Crystal	Space group	Case	Method	Remark	Computed lowest direct bandgap [eV]	lab value
ordered Sn0.5Ge0.5O2	P2_1/c, No. 14	(001) surface plane, 9.8-Å-thick slab	HSE06	-	2.230	-
rhombohedral perovskite lanthanum aluminate	-	(11-20) surface plane, 8.1-Å-thick slab	PBE	-	3.796	bulk LaAlO3 (perovskite, R-3c): band gap 5.6 eV
anatase HfO2	I41/amd	-	GLLB-SC	-	7.829	HfO2 (monoclinic, P21/c): smallest direct gap 5.61 eV (powder, 300 K, diffuse reflectance)
Si	Ia-3	(001) surface, 13.3 Å film, hydrogen-capped	rev-vdW-DF2	-	0.174	bulk Si (Ia-3): band gap 0.03 eV (far-infrared transmission)
ordered Ga0.75Al0.25As	P3m1, No. 156	(11-20) surface plane, 4.1-Å-thick slab	GLLB-SC	-	3.220	Ga0.75Al0.25As (alloy, F-43m): band gap 1.81 eV (film, 300 K, direct, reflectivity)
aluminum antimonide	-	thin (110)-oriented layer, ≈9 Å thick, Sb → P substitution at the outermost Sb sites	SCAN	-	1.032	-
wurtzite cadmium telluride	P6_3mc, No. 186	(11-20) surface plane, 11.7-Å-thick slab	PBE+D3(BJ)	-	1.457	CdTe (P63mc): band gap 1.47 eV (film, UV-Vis absorption)
Ga2PAs	Pmc21	(110) surface, 6.9 Å film	HSE06@PBE	-	2.066	GaP0.5As0.5 (alloy, F-43m): smallest direct gap 2.04 eV (polycrystal, 1e+17 carriers per cm³, 300 K, electroreflectance)
alpha-germanium selenide	-	two-dimensional structure, 2-layer slab	HSE06@PBE	-	1.572	GeSe (Pnma): smallest direct gap 1.52 eV (nanostructure, 4 layers, diffuse reflectance)
CsGeBr2Cl	Cm, No. 8	(010) surface plane, 12.0-Å-thick slab	r2SCAN	-	3.024	-
Ga2TeS	R3m	sheet, 1 layer	rev-vdW-DF2	-	0.853	-
ordered ZnS0.6Se0.4	R3m, No. 160	(11-20) surface plane, 3.9-Å-thick slab	LDA	-	3.298	-
ordered Si0.5Sn0.5	Pmma, No. 51	(001) surface plane, H-passivated thin film, t = 6.0 Å	PBEsol	-	1.023	-
thallium gallium disulfide	P3m1, No. 156	-	HSE06@PBE	-	0.959	TlGaS2 (monoclinic, C2/c): smallest direct gap 2.62 eV (single crystal, low temperature, exciton peak plus estimated exciton binding energy, exciton absorption)
calcium gallium aluminum arsenide CaGaAl2As	P3m1, No. 156	(11-20) surface plane, 8.5-Å-thick slab	PBE	doubtful: the gap is so narrow that the bands may be crossed or inverted	0.156	-
B4N2PAs	P3m1	(11-20) surface, 7.4 Å film	r2SCAN	doubtful: the cells may differ in a second way, such as a distortion that only some of them made, so their differences needn't come from the stated change	1.122	-
ordered Sn0.25Ge0.75	P-3m1, No. 164	(10-10) surface plane, H-passivated thin film, t = 14.4 Å	PBE0+D3(BJ)-ATM	-	1.409	-
BAlN2	P3m1, No. 156	-	HSE06	-	6.429	-
GaAl2As3	Imm2	(010) surface, 12.2 Å film	SCAN	-	1.935	-
BaTa2O6	Pbam	-	LDA	-	3.441	BaTa2O6 (tetragonal, P4/mbm): band gap 3.8 eV
Bi2Te2Se	R3m, No. 160	two-dimensional structure, 1 monolayer	PBE+D3	-	1.350	bulk Bi2Te2Se (R-3m): band gap 0.3 eV
chalcopyrite ZnSiP2	I-42d	(110) surface, 7.6 Å film	HSE06@PBE	-	1.822	bulk ZnSiP2 (I-42d): smallest direct gap 3.03 eV (80 K, thermoreflection)
rock salt barium sulfide	-	(110) surface plane, 11.4-Å-thick slab	PBEsol+D3(BJ)	-	1.543	bulk BaS (NaCl type, Fm-3m): smallest direct gap 3.94 eV (single crystal, 2 K, direct gap at X point)
zinc zirconate	R3c, No. 161	(11-20) surface plane, 7.9-Å-thick slab	PBEsol	-	3.211	-